DFT-PBE run on lanthanum oxide [No. 60] finished: volume = 17.4 A^3/atom; vs observed: La2O3 (Ia-3): volume = 18.62 Å³/atom (diffraction)
DFT-PBEsol run on delafossite ScCuO2 [No. 166], [11-20]–[1-100] shear strain: +0.75% finished: energy relative to the unstrained structure = 0.155 meV atom⁻¹, τ_shear = 0.536 GPa
PBE+U run on Bi2VO5 [No. 36] finished: ΔEf = -1.96 eV/atom
DFT-r2SCAN run on face-centered cubic platinum finished: density of electronic states g(E) within roughly 0.2 eV on either side of the Fermi level = 1.747 states/eV per atom, mean magnitude of the group velocity on the Fermi surface = 4.293 10⁵ m/s
DFT-PBEsol run on ScTaO4 [Pnc2] finished: a-axis length = 5.124 Å, cell parameter along the b axis = 4.772 Å, cell length c = 5.665 Å, density ρ = 6.950 g/cm³, mean nearest-neighbour distance = 1.949 Å
DFT-PBE run on InAl7P5As3 [Cm] finished: ΔEf = -0.52 eV/atom
DFT-PBEsol run on TiNbC2 [R-3m], +3.6% shear strain between [1-100] and [11-20] finished: computed band gap = 0.00 eV
DFT-PBEsol run on Ba2HgO3 [No. 15] finished: mean distance d_avg of the 4 nearest atoms from the Hg site = 2.248 Å